Simulation summary

Task: estimate the PET-OMAD-S (machine-learned potential) result for Pb4 Pt1 (Ccce, orthorhombic) (remark: without LO-TO splitting).
Answer: ω_max(Γ) 111 cm⁻¹

Task: estimate the GGA-PBEsol result for v(S)^× in sulvanite Cu3NbS4 (supercell size: 32 atoms).
Answer: average nearest-neighbor outward relaxation at the defect site 0.001 Å and maximum host-atom displacement 0.124 Å

Q: What does HSE06@PBE give for the (11-20) surface of BaTlSiH (P3m1) (9.0 Å film)?
A: The calculated bandgap is 0.8 eV.

Task: estimate the GGA-PBEsol result for the (001) facet of O3 Sn1 Zn1 (C2/m, monoclinic) (film thickness 11.8 Å).
Answer: E_surf 0.7 J/m2

Q: What does PET-MAD-S 1.6 (machine-learned potential) give for B2 ScCu (Pm-3m, cubic)?
A: The cell volume per atom is 17 Å^3/atom.
Experiment gives it a volume of 17.26 Å³/atom (diffraction).

Task: estimate the GGA-PBEsol result for Li1 Mg1 Pt4 (P-6, hexagonal).
Answer: cell length a 4.733 Å and lattice constant c 4.519 Å

Q: What does PBE+D3 give for cinnabar-type CdTe?
A: The calculated E_g (direct) is 0.356 eV.
In experiments on CdTe (F-43m), the band gap is 1.45 eV (bulk).

Q: What does GGA-PBE give for the (010) facet of Ir1 Pt1 (Pmmn, orthorhombic) (film thickness 9.6 Å) (remark: doubtful: it includes the strain energy of another functional's geometry)?
A: The E_surf is 2.4 J/m2.

Q: What does r2SCAN+rVV10 give for a sheet of S3 Se1 Sn2 (Cm, monoclinic) (1-layer)?
A: The cleaving energy is 0.3 J/m2.

Q: What does PBE+D3 give for Li(i)^× in Mg1 O2 Zn1 (R-3m, rhombohedral) (28-site supercell, all Δμ = 0 relative to the elemental phases) (remark: doubtful: it includes the strain energy of another functional's geometry)?
A: The defect formation energy is 2.1 eV.

Q: What does GGA-PBE give for Ca(Pt)^× in post-perovskite CaPtO3 (30-site supercell, all Δμ = 0 relative to the elemental phases)?
A: The defect formation energy is -2.7 eV.

Q: What does MACE-MPA-0+D3(BJ) (machine-learned potential) give for Mg1 O6 Zn5 (R3, rhombohedral)?
A: The single-crystal elastic constant C44 is 35.56 GPa and the ν_H is 0.369.

Task: estimate the PET-OMAD-S (machine-learned potential) result for the (110) facet of Ga2 In1 P3 (Cmc21, orthorhombic) (film thickness 7.8 Å).
Answer: E_surf 0.7 J/m2

Q: What does GGA-PBEsol give for the (110) surface of rock-salt NaBr (Fm-3m) (8.4 Å film)?
A: The E_vac − E_CBM is 2.3 eV.
Experiment gives NaBr (Fm-3m) an electron affinity of 0.4 eV (experimental parameter quoted from the review by Poole et al.).

Task: estimate the GGA-PBEsol result for the (0001) facet of hexagonal close-packed Pb (film thickness 8.9 Å) (remark: doubtful).
Answer: density of states within about 0.2 eV of the Fermi energy 0.934 states/eV per atom

Q: What does HSE06@PBE give for the (010) surface of monoclinic ZrO2 (P21/c) (7.9 Å film)?
A: The calculated E_g (direct) is 3.578 eV.
In experiments on bulk ZrO2 (monoclinic, P21/c), the smallest direct gap is 5.3 eV (electron energy loss spectroscopy).